First-principles data

compound & space group & case & theory & volume [Å³ per atom] & expt. \\
\hline
SrCaNI & P-6m2 & P3m1 order with 0% unlike pairs & DFT (PBEsol) & 24.1 & - \\
In$_2$V$_3$HfC$_2$ & No. 156 & - & DFT (PBEsol) & 14.0 & - \\
In$_5$NAs$_2$Sb$_2$ & No. 160 & - & DFT (PBEsol) & 27.9 & - \\
YbLiTe$_2$ & No. 227 & - & DFT (PBEsol) & 26.7 & - \\
PbPu & No. 65 & - & DFT (r2SCAN) & 28.2 & - \\
SnHfCd$_2$Cu$_4$S$_8$ & No. 38 & +0.8% strain applied along the [100] axis & DFT (PBEsol) & 20.7 & - \\
Cu$_6$Al & No. 12 & - & MACE-MPA-0 (machine-learned potential) & 12.3 & - \\
silicon tetrafluoride & No. 15 & (001)-plane biaxial strain: +1% & r2SCAN+D3(BJ) & 13.8 & unstrained SiF4 (I-43m): volume = 15.83 Å³/atom (diffraction) \\